Simulation summary

[r2SCAN meta-GGA] tetragonal Rh3FeSc4 in I4/mmm, neutral vacant iron site, 32-atom cell: mean density of states in a window of roughly ±0.4 eV centred on EF = 0.393 states/eV per atom
[r2SCAN+rVV10] monoclinic ZrHf3N2 in C2/m: mean density of states in a window of roughly ±0.4 eV centred on EF = 0.623 states/eV per atom
[DFT (PBEsol)] hexagonal close-packed Sn (0001), 10.7 Å film: mean density of states in a window of roughly ±0.2 eV centred on EF = 0.603 states/eV per atom
[HSE06 hybrid DFT] triclinic ThCs2H2S4 in P-1, bromine replacing sulfur (next to 2 Th), 1 in 16 (remark: doubtful): calculated width of the largest electronic gap close to EF = 3.055 eV, total magnetic moment per cell = 1 μB
[optB86b-vdW] trigonal Pb3SSe2 (11-20) in P-3m1, 4.3 Å film: electron affinity = 3.4 eV
[SevenNet-l3i5 (machine-learned potential)] K7TaAs4 in Pmn21, neutral As vacancy (8-fold site), 24-atom cell, from the pure elements: formation energy E_f = 2.5 eV
[DFT (PBEsol)] tetragonal BiSn3Rh4Sr2 in P-4m2, neutral tin antisite on the rhodium site (site 2 of 3), 30-atom cell: mean density of states in a window of roughly ±0.4 eV centred on EF = 0.575 states/eV per atom
[N12] tetragonal Al8CuCoRu6 in P4/mmm, neutral vacant ruthenium site (site 1 of 4), 32-atom cell: mean density of states in a window of roughly ±0.4 eV centred on EF = 0.572 states/eV per atom
[evGW0@PBEsol] monoclinic Cd3Mg2Te5 in Cm: calculated width of the largest electronic gap close to EF = 2.090 eV, calculated energy of the lowest unoccupied state relative to the highest occupied state = 2.090 eV; vs measured: Cd0.6Mg0.4Te (alloy, F-43m): band gap = 2.35 eV (film, 5 K)
[MACE-MPA-0 (machine-learned potential)] orthorhombic In2Au4ZrHf3 in Amm2: heat of formation = -0.5 eV/atom
[PET-OMat-S (machine-learned potential)] hexagonal CoTiGe in P63mc: mean atomic volume = 14 A^3/atom
[DFT (PBEsol)] beta-TaLi3O4, sulfur replacing oxygen (site 4 of 4), 1 in 16: substitutional energy = 3.8 eV
[DFT (PBEsol)] tetragonal Sn3GaCu4Sr2 in P-4m2, neutral vacant copper site (site 1 of 3), 30-atom cell, from the pure elements: formation energy E_f = 0.5 eV
[r2SCAN+D3(BJ)] HfSnS2Te2 in P2/m, sheet, 2 layers: mean density of states in a window of roughly ±0.2 eV centred on EF = 0.140 states/eV per atom
[SevenNet-0 (machine-learned potential)] Cd3S2Se in Immm, neutral H interstitial, 30-atom cell, from the pure elements: formation energy E_f = 0.4 eV
[optPBE-vdW] SrMnSi, (100) film, about 10 Å thick (on the ordered crystal's own axes), with La for the outermost Sr (remark: doubtful): work function = 3.3 eV